Simulation summary

The In_Zn defect in BaPtZn (P6₃/mmc) (site fraction 1/12) was studied in r²SCAN, where its a equals 4.449 Å, its c-axis lattice parameter equals 18.50 Å, its average nearest-neighbor distance at the 3-coordinate dopant site equals 2.671 Å and its ΔV/V (per-atom volumes) equals 1.339 %.

The Zn_Ga defect (6-fold site) in YSc₅Ga₂N₈ (Cm) (site fraction 1/6) was studied in r²SCAN, where its a equals 13.92 Å, its cell length b equals 3.198 Å, its c-axis lattice parameter equals 10.57 Å, its average nearest-neighbor distance at the 6-coordinate dopant site equals 2.303 Å and its ΔV/V (per-atom volumes) equals 0.390 %.

Within r²SCAN, the Sb_Ca defect in CaAgTaS₄ (Cmcm) (site fraction 1/4) is found to have an a of 7.643 Å, a cell length b of 11.50 Å, a c-axis lattice parameter of 8.049 Å, an average nearest-neighbor distance at the 6-coordinate dopant site of 2.835 Å and a ΔV/V (per-atom volumes) of 0.074 %.

Zn substituting for Ni (14-fold site) in Ni3B (Cmcm) (1 in 18) was studied in r²SCAN, where its a equals 2.795 Å, its cell length b equals 8.049 Å, its c-axis lattice parameter equals 6.584 Å, its average nearest-neighbor distance at the 2-coordinate dopant site equals 2.272 Å and its ΔV/V (per-atom volumes) equals 1.248 %.

Within PBEsol, the Cd_Cu defect in CuCrO₂ (Cmcm) (site fraction 1/8) is found to have an a of 2.948 Å, a cell length b of 4.897 Å, a c-axis lattice parameter of 11.74 Å, an average nearest-neighbor distance at the 2-coordinate dopant site of 2.120 Å and a ΔV/V (per-atom volumes) of 1.312 %.

The Ti_Pt defect in Pt₂Al₃ (P3̄m1) (site fraction 1/18) was studied in r²SCAN, where its a equals 4.228 Å, its c-axis lattice parameter equals 5.202 Å, its average nearest-neighbor distance at the 11-coordinate dopant site equals 2.729 Å and its ΔV/V (per-atom volumes) equals 1.046 %.

KInH (R-3m) was studied in r²SCAN, where its a equals 5.121 Å and its c-axis lattice parameter equals 20.88 Å.

Within r²SCAN, MgZrIn₆ (P4/mmm) is found to have an a of 6.470 Å and a c-axis lattice parameter of 4.395 Å.

Se substituting for P in Mo3P (I-42m) (25% Se) was studied in r²SCAN, where its a equals 9.849 Å, its c-axis lattice parameter equals 4.847 Å, its average nearest-neighbor distance at the 8-coordinate dopant site equals 2.534 Å and its ΔV/V (per-atom volumes) equals 1.644 %.

Within r²SCAN, Zr2SbP (P63/mmc) is found to have an a of 3.844 Å, a c-axis lattice parameter of 13.32 Å, a density of 6.532 g/cm³, an average nearest-neighbor distance ⟨dNN⟩ of 2.696 Å and a minimum nearest-neighbour distance of 2.608 Å.

Within r²SCAN, the Zr_W defect in HfNb₃WC₅ (R3m) (site fraction 1/4) is found to have an a of 3.186 Å, a c-axis lattice parameter of 38.96 Å, an average nearest-neighbor distance at the 6-coordinate dopant site of 2.266 Å and a ΔV/V (per-atom volumes) of 1.190 %.

Within PBEsol, W3Mo3Pt2 (P-4m2) is found to have an a of 3.938 Å, a c-axis lattice parameter of 7.846 Å, a density of 16.78 g/cm³, an average nearest-neighbor distance ⟨dNN⟩ of 2.778 Å and an average distance d_avg from Mo to the 12 nearest atoms of 2.780 Å.

The Yb_Eu defect in EuMg₂Sb₂ (P3̄m1) (site fraction 1/6) was studied in PBEsol, where its a equals 4.663 Å, its c-axis lattice parameter equals 7.472 Å, its average nearest-neighbor distance at the 6-coordinate dopant site equals 3.212 Å and its ΔV/V (per-atom volumes) equals -0.697 %.

Within HSE06, the Ti_La defect in LaCN₂F (Cmcm) (site fraction 1/6) is found to have an a of 3.698 Å, a cell length b of 9.041 Å, a c-axis lattice parameter of 7.677 Å, an average nearest-neighbor distance at the 9-coordinate dopant site of 2.402 Å and a ΔV/V (per-atom volumes) of -3.201 %.

Bi₂O₂BrI (P4mm) was studied in r2SCAN+D3(BJ), where its a equals 3.953 Å, its c-axis lattice parameter equals 8.770 Å, its density equals 7.959 g/cm³, its average nearest-neighbor distance ⟨dNN⟩ equals 2.644 Å and its average layer spacing d_avg equals 8.770 Å.

Within r²SCAN, the Al_Zn defect (site 1 of 3) in MgZn₆O₇ (I4̄m2) (x_Al = 16.7%) is found to have an a of 3.208 Å, a c-axis lattice parameter of 32.21 Å, an average nearest-neighbor distance at the 4-coordinate dopant site of 1.830 Å and a ΔV/V (per-atom volumes) of 0.380 %.

Within r²SCAN, Cd substituting for In in InGa2AlSb4 (P-4m2) (1 in 4) is found to have an a of 4.393 Å, a c-axis lattice parameter of 12.61 Å, an average nearest-neighbor distance at the 4-coordinate dopant site of 2.784 Å and a ΔV/V (per-atom volumes) of -0.338 %.

Within r²SCAN, the Y_Hf defect in Hf₂ZrNi (P4/mmm) (site fraction 1/16) is found to have an a of 3.205 Å, a c-axis lattice parameter of 7.513 Å, an average nearest-neighbor distance at the 4-coordinate dopant site of 2.894 Å and a ΔV/V (per-atom volumes) of 1.280 %.

Ti7V3Si6 (P-62m) was studied in r²SCAN, where its a equals 7.375 Å and its c-axis lattice parameter equals 5.057 Å.

The Cl_I defect in Cs₂ThI₆ (P3̄m1) (site fraction 1/18) was studied in HSE06, where its a equals 8.595 Å, its c-axis lattice parameter equals 7.183 Å, its mean separation between the doped site and its nearest neighbour (NN) equals 2.626 Å and its ΔV/V (per-atom volumes) equals -0.522 %.

Cs₂LiYI₆ (Fm3̄m) was studied in r²SCAN, where its a equals 12.02 Å.

Within r²SCAN, the As_N defect in Ba₄N₂F (R3̄m) (site fraction 1/8) is found to have an a of 4.083 Å, a c-axis lattice parameter of 43.09 Å, an average nearest-neighbor distance at the 6-coordinate dopant site of 3.035 Å and a ΔV/V (per-atom volumes) of 4.838 %.

Within r²SCAN, Y₄ZnGa₃ (Pmm2) is found to have an a of 4.105 Å, a cell length b of 4.264 Å and a c-axis lattice parameter of 10.93 Å.

The Bi_V defect in L12 VCo₃ (site fraction 1/8) was studied in r²SCAN, where its a equals 3.511 Å, its average nearest-neighbor distance at the 12-coordinate dopant site equals 2.585 Å and its ΔV/V (per-atom volumes) equals 3.019 %.

The Ni_Pt defect in Ti₃Pt (Pm3̄n) (site fraction 1/8) was studied in r²SCAN, where its a equals 5.011 Å, its average nearest-neighbor distance at the 12-coordinate dopant site equals 2.779 Å and its ΔV/V (per-atom volumes) equals -0.671 %.

Within r²SCAN, NaCuTiS₃ (Pnma) is found to have an a of 12.88 Å, a cell length b of 3.573 Å and a c-axis lattice parameter of 9.586 Å. In the lab, it shows a = 12.738, b = 3.554, c = 9.539 Å (single crystal, single-crystal X-ray diffraction, on the paper's own axes).

MnNi2 (I41/amd) was studied in PBEsol, where its a equals 3.502 Å, its c-axis lattice parameter equals 21.55 Å, its density equals 8.662 g/cm³, its average nearest-neighbor distance ⟨dNN⟩ equals 2.462 Å and its minimum nearest-neighbour distance equals 2.455 Å.

The Te_Ta defect (site 1 of 2) in 4Hb-TaS₂ (x_Te = 8.33%) was studied in r2SCAN+D3(BJ), where its a equals 3.381 Å, its c-axis lattice parameter equals 23.61 Å, its average nearest-neighbor distance at the 6-coordinate dopant site equals 2.554 Å and its ΔV/V (per-atom volumes) equals 1.704 %.

Zr2PtPdCu2In2 (P-4m2) was studied in r²SCAN, where its a equals 4.587 Å and its c-axis lattice parameter equals 6.532 Å.

Within PBEsol, CaRu2O6 (P-31m) is found to have an a of 5.202 Å, a c-axis lattice parameter of 4.761 Å, a density of 5.034 g/cm³, an average nearest-neighbor distance ⟨dNN⟩ of 1.977 Å and an average distance d_avg from O to the 2 nearest atoms of 1.925 Å.

Te substituting for Ge in cubic antiperovskite Ca3GeO (Pm-3m) (1 in 8) was studied in r²SCAN, where its a equals 4.713 Å, its average nearest-neighbor distance at the 12-coordinate dopant site equals 3.445 Å and its ΔV/V (per-atom volumes) equals 0.509 %.

Within PBEsol, PtPdAuBi (F4̄3m) is found to have an a of 6.598 Å.